Simulation summary

triclinic Nb$_2$MoO$_6$(SO$_4$)$_2$ (P$\bar{1}$, No. 2) by r²SCAN+rVV10 => atomic volume 13.0 Å3/atom
C14 TbMg$_2$ by r2SCAN => atomic volume 26.0 Å3/atom; vs experimental value: volume = 26.26 Å³/atom (diffraction)
monoclinic Cu$_4$Si$_4$As$_4$SeS$_3$ (Cm, No. 8) by HSE06 => atomic volume 19.7 Å3/atom
trigonal HfAl$_4$Si$_2$C$_6$ (P$\bar{3}$m1, No. 164) by r2SCAN => atomic volume 11.3 Å3/atom
triclinic Cu$_3$Si$_4$O$_{10}$(OH)$_2$ (P$\bar{1}$, No. 2) by r²SCAN+U+rVV10 => atomic volume 10.7 Å3/atom
TlBa2InO5 (Ima2) by r2SCAN => atomic volume 17.3 Å3/atom
tetragonal BaW$_{24}$Al$_6$B$_{24}$ (P$\bar{4}$2m, No. 111) by r2SCAN => atomic volume 11.7 Å3/atom
BaPd5 (Pnma) by r2SCAN => atomic volume 20.6 Å3/atom
trigonal Ti$_2$Hg$_4$N (P$\bar{3}$m1, No. 164) by r2SCAN => atomic volume 17.8 Å3/atom
tetragonal KGaTiO$_4$ (I$\bar{4}$, No. 82) by r2SCAN => atomic volume 17.9 Å3/atom
Zn5InTe6 (P3m1) by r2SCAN => atomic volume 29.2 Å3/atom
Bi6Ti4O17 (P1) by r2SCAN => atomic volume 13.5 Å3/atom
triclinic CdIn$_{32}$Sn$_8$S$_{31}$ (P1, No. 1) by HSEsol => atomic volume 26.2 Å3/atom
tetragonal Cu$_3$Mg$_2$In$_3$Si$_4$S$_{16}$ (P$\bar{4}$, No. 81) by r2SCAN => atomic volume 22.2 Å3/atom
rhombohedral KNi$_3$TeO$_8$ (R$\bar{3}$, No. 148) by r²SCAN+U => atomic volume 14.7 Å3/atom
tetragonal K$_2$CdGeO$_4$ (I$\bar{4}$2m, No. 121) by r2SCAN => atomic volume 17.1 Å3/atom